Computed values

Formula & Symmetry & Case & Functional & Remark & Result & experimental value \\
\hline
AlO6Sm2Ti & P4/mmm, No. 123 & - & SevenNet-l3i5 (machine-learned potential) & - & formation energy -3.1 eV per atom & - \\
LiGaS2 (lithium thiogallate) & R3m, No. 160 & - & SevenNet-0 (machine-learned potential) & - & shear modulus (Hill average) 14.15 GPa; Young's modulus (Hill average) 36.30 GPa; elastic constant C11 62.77 GPa; elastic constant C12 30.96 GPa; elastic constant C13 9.08 GPa; elastic constant C33 40.88 GPa & - \\
Li2TaNbO6 & Fm-3m & - & r²SCAN & - & formation energy -2.7 eV per atom & - \\
HfPtS4 & P2/m, No. 10 & - & vdW-DF-C09 & - & volume 20 Å³ per atom & - \\
InBi (indium bismuthide) & P4/nmm, No. 129 & - & SevenNet-l3i5 (machine-learned potential) & - & volume 31 Å³ per atom & volume 29.88 Å³/atom (diffraction) \\
GeO4Si & Ima2, No. 46 & in the SnSiO4 lattice & r²SCAN & - & theoretical band gap 3.5 eV & - \\
ClHNa2 & R-3m, No. 166 & (10-10) biaxial strain, ε = -0.5% & PBEsol & - & volume 18 Å³ per atom & - \\
AgCaZn2 & Fm-3m, No. 225 & - & MACE-MPA-0 (machine-learned potential) & - & formation energy -0.2 eV per atom & - \\
vacancy-ordered double perovskite Rb2PdCl6 & Fm-3m & - & PBE & - & mean electron effective mass 0.86 electron masses & - \\
CoFe5Ni4 & C2/m, No. 12 & applied [010]–[001] shear of +4.5% & PBE & - & net magnetic moment 1.7 μB per atom & - \\
CN2Nb2V & P-3m1, No. 164 & - & SCAN & - & density of states within about 0.2 eV of the Fermi level 0.637 states/eV per atom; spin polarisation near the Fermi level 51.46 %; largest spin moment on one atom 1.801 μB & - \\
MnWF6 & R-3 & -0.8% biaxial strain in the (0001) plane & PBE & - & lattice constant a 5.599 Å; lattice constant c 14.38 Å; density 4.500 g/cm³; mean distance to the nearest neighbour 2.004 Å; shortest distance from F to its first shell of neighbours 1.987 Å; longest distance from F to its first shell of neighbours 2.121 Å & - \\
GaInPSb & R3m, No. 160 & - & PBE+D3(BJ) & - & shear modulus (Hill average) 30.24 GPa; Young's modulus (Hill average) 77.09 GPa; elastic constant C11 104.2 GPa; elastic constant C12 36.92 GPa; elastic constant C13 29.19 GPa; elastic constant C33 114.3 GPa & - \\
C15 CaPd2 & - & - & SevenNet-l3i5 (machine-learned potential) & without LO-TO splitting & highest zone-center phonon frequency 235 cm⁻¹ & - \\
TiMoCo6 & P-6m2 & - & PBEsol & - & density of states within about 0.2 eV of the Fermi level 0.926 states/eV per atom & - \\
CuNi2O3 & C2/m, No. 12 & - & PBEsol & - & net magnetic moment 0.1 μB per atom & - \\
OP2Si2 & Cmc21, No. 36 & (001) biaxial strain, ε = -1% & TPSS & - & hole mass (harmonic mean over directions) 0.781 m_e & - \\
CsCu3S2 & P-3m1, No. 164 & - & PBE & - & theoretical smallest direct gap 1.895 eV & - \\
α-tin monoxide & - & (001) biaxial strain, ε = +2% & r2SCAN+rVV10 & - & energy relative to the unstrained cell 7.810 meV/atom; mean in-plane stress, positive in tension 3.588 GPa & - \\
Cd2SeTe & P-4m2, No. 115 & - & MACE-MPA-0+D3(BJ) (machine-learned potential) & - & energy relative to the Cm structure 3.39 meV/atom & - \\
Ge2SeSn2Te3 & Cm, No. 8 & +0.75% uniaxial deformation along [001] & HSE06@PBE & - & theoretical smallest direct gap 0.731 eV & - \\
C (carbon) & Cmcm, No. 63 & - & GFN1-xTB (tight binding) & - & theoretical band gap 6.1 eV & C (phase not stated): band gap 5.5 eV (indirect) \\
Ta4AlC3 & P63/mmc & - & PBE & - & volume 13 Å³ per atom & volume 12.64 Å³/atom (293 K, diffraction) \\
TaCrMo2N4 & P-6m2 & -1.5% uniaxial strain along [11-20] & PBEsol & - & volume 9 Å³ per atom & - \\